Calculated properties

- platinum ditelluride, (10-10)-oriented film, ca. 10 Å thick: PBEsol electronic DOS in a window of about ±0.2 eV centered on the Fermi energy 0.483 states/eV per atom
- scheelite-type potassium pertechnetate [I4_1/a]: PBEsol mean atomic volume 16.8 Å³/atom; vs measured: volume 16.99 Å³/atom (diffraction)
- CuIr [P-6m2], (11-20)-oriented surface, 6.6 Å thick layer: PBEsol average nearest-neighbour interatomic distance 2.533 Å, separation of the film's two opposite outermost atomic planes 5.066 Å, minimum distance between any two atoms 2.519 Å
- WSiC2 [R3m], (11-20)-oriented surface, 7.7 Å thick layer: PBEsol average nearest-neighbour interatomic distance 1.887 Å, separation of the film's two opposite outermost atomic planes 6.493 Å, minimum distance between any two atoms 1.800 Å
- α-V2O5 [Pmmn], (010) surface, 5.8 Å film: HSE06 E_vac − E_CBM 4.80 eV; vs measured: V2O5 (Pmmn): electron affinity 6.46 eV
- Sn2Cd2AsP3 [C2]: r2SCAN length of lattice vector a 13.13 Å, cell length b 5.969 Å, cell parameter along the c axis 5.999 Å, β (conventional cell) 117.0 deg
- NiCoSi4 [Pmmn], (100)-oriented surface, 3.8 Å thick layer: PBE work function φ 4.61 eV
- zinc silicon nitride [R3m], (11-20)-oriented surface, 4.6 Å thick layer: HSE06@PBE E_vac − E_CBM 4.20 eV
- c-boron phosphide: SCAN calculated E_g (direct) 3.849 eV; vs measured: BP (F-43m): smallest direct gap 4.25 eV (film, photo- and electroreflectance)
- Cs2SBr3I3 [R3m]: PBEsol volumetric mass density 4.655 g/cm³, average nearest-neighbour interatomic distance 2.876 Å, length of lattice vector a 7.765 Å, cell parameter along the c axis 18.82 Å, average distance between Cs and its 12 nearest neighbours 3.872 Å
- WMoS2Te2 [P-6m2], neutral S vacancy, 24-atom cell, from the pure elements: r2SCAN+D3(BJ) (remark: doubtful: it includes the strain energy of another functional's geometry) energy of formation 4.09 eV
- CdI2-type ferrous bromide [P-3m1], 2D sheet, 4L: r2SCAN+rVV10 energy of cleavage 0.24 J m⁻²